Calculated properties

Task: estimate the DFT (LDA) result for Mo6PtNi (P4/mmm).
Answer: density of states within about 0.2 eV of the Fermi level 0.817 states/eV per atom

Task: estimate the DFT-PBE result for ferric vanadate (Cmmm) (remark: not the ground state).
Answer: density of states within about 0.2 eV of the Fermi level 0.611 states/eV per atom, spin polarisation near the Fermi level -48.08 % and largest spin moment on one atom 2.822 μB
When FeVO4 (P-1) is measured, the ordered moment is 4.51 μB (for Fe, the largest of three sites, along the ellipse's major axis, at 2 K, by neutron diffraction).

Task: estimate the DFT-PBEsol result for PtNi3Si4 (R3).
Answer: density of states within about 0.2 eV of the Fermi level 0.381 states/eV per atom

Task: estimate the DFT-PBE result for Ge2SbGaTe5 (P3m1) (under biaxial strain of +1.6% in the (0001) plane) (remark: doubtful).
Answer: density of states within about 0.2 eV of the Fermi level 0.232 states/eV per atom

Q: What does DFT (LDA) give for GeMo2SnTe6 (R3) (under biaxial strain of -1.5% in the (0001) plane)?
A: The density of states within about 0.2 eV of the Fermi level is 1.345 states/eV per atom and the largest spin moment on one atom is 0.000 μB.

Q: What does DFT-PBEsol give for Au3CuSi4 (P2/m)?
A: The density of states within about 0.2 eV of the Fermi level is 0.343 states/eV per atom.

Q: What does DFT-PBEsol give for DyFe2Si2 (I4/mmm)?
A: The density of states within about 0.2 eV of the Fermi level is 1.609 states/eV per atom, the spin polarisation near the Fermi level is -63.22 % and the largest spin moment on one atom is 4.792 μB.

Q: What does DFT (LDA) give for CdSnS2 (P4mm) (remark: doubtful)?
A: The density of states within about 0.2 eV of the Fermi level is 0.212 states/eV per atom.

Task: estimate the DFT (LDA) result for RbWN2F (P4/mmm).
Answer: density of states within about 0.2 eV of the Fermi level 0.340 states/eV per atom

Q: What does PW91 give for TaCoNiSi2 (I-4m2)?
A: The density of states within about 0.2 eV of the Fermi level is 0.638 states/eV per atom.

Q: What does rev-vdW-DF2 give for SnWSe4 (P3m1) (at 4 GPa)?
A: The density of states within about 0.2 eV of the Fermi level is 0.268 states/eV per atom.

Q: What does r2SCAN+rVV10 give for NiHg4 (Im-3m)?
A: The density of states within about 0.2 eV of the Fermi level is 0.232 states/eV per atom.

Q: What does DFT-r2SCAN give for C15 CaAl2 (Fd-3m)?
A: The density of states within about 0.2 eV of the Fermi level is 0.407 states/eV per atom.

Q: What does DFT-PBEsol give for NiCoPt2 (Cmmm) (under biaxial strain of -1% in the (010) plane)?
A: The density of states within about 0.2 eV of the Fermi level is 1.246 states/eV per atom, the mean Fermi velocity is 3.061 10⁵ m/s, the spin polarisation near the Fermi level is -58.55 %, the largest spin moment on one atom is 1.834 μB, the energy relative to the unstrained cell is 2.969 meV/atom and the mean in-plane stress, positive in tension is -3.659 GPa.

Task: estimate the rev-vdW-DF2 result for WNbP2Br2 (P-6m2).
Answer: density of states within about 0.2 eV of the Fermi level 0.723 states/eV per atom

Task: estimate the DFT-PBE result for NiAgCu4Al2 (R3m) (+0.8% uniaxial strain along [11-20]).
Answer: density of states within about 0.2 eV of the Fermi level 0.317 states/eV per atom, energy relative to the unstrained cell 0.155 meV/atom and uniaxial stress, positive in tension 0.610 GPa

Task: estimate the DFT-PBEsol result for AgCo2Ni (Pmm2).
Answer: density of states within about 0.2 eV of the Fermi level 1.202 states/eV per atom, mean Fermi velocity 2.327 10⁵ m/s, spin polarisation near the Fermi level -71.65 % and largest spin moment on one atom 1.870 μB

Q: What does r2SCAN+rVV10 give for rock-salt ZrN (Fm-3m)?
A: The density of states within about 0.2 eV of the Fermi level is 0.321 states/eV per atom, the mean Fermi velocity is 10.56 10⁵ m/s, the shear modulus (Hill average) is 158.7 GPa, the Young's modulus (Hill average) is 397.9 GPa, the elastic constant C11 is 572.3 GPa and the elastic constant C12 is 117.4 GPa.
When ZrN (Fm-3m) is measured, the shear modulus is 153 GPa (rock salt, average shear modulus), the Young's modulus is 500 GPa (cubic), the C11 is 471 GPa (rock salt) and the C12 is 88 GPa (295 K, neutron scattering).

Q: What does vdW-DF-cx give for TiPdGe (P-62m) (-2% [11-20] uniaxial strain)?
A: The density of states within about 0.2 eV of the Fermi level is 0.497 states/eV per atom.

Task: estimate the DFT-PBE result for PtCdSb3 (I4mm).
Answer: density of states within about 0.2 eV of the Fermi level 0.506 states/eV per atom

Task: estimate the DFT-PBE result for ZrMoN2 (P-6m2) (under biaxial strain of +1% in the (0001) plane).
Answer: density of states within about 0.2 eV of the Fermi level 0.453 states/eV per atom, mean Fermi velocity 4.426 10⁵ m/s, energy relative to the unstrained cell 4.239 meV/atom and mean in-plane stress, positive in tension 4.712 GPa

Q: What does DFT-r2SCAN give for Sc3W3As2 (Amm2) (at a pressure of 2 GPa)?
A: The density of states within about 0.2 eV of the Fermi level is 0.754 states/eV per atom.

Task: estimate the DFT-PBE result for Cr4CN3 (Pmmm).
Answer: density of states within about 0.2 eV of the Fermi level 0.796 states/eV per atom, spin polarisation near the Fermi level 40.53 % and largest spin moment on one atom 2.295 μB

Task: estimate the DFT-PBE result for HfMoN2 (P-3m1) (under biaxial strain of +3% in the (0001) plane, other dimensions fixed) (remark: doubtful).
Answer: density of states within about 0.2 eV of the Fermi level 0.360 states/eV per atom and mean Fermi velocity 3.267 10⁵ m/s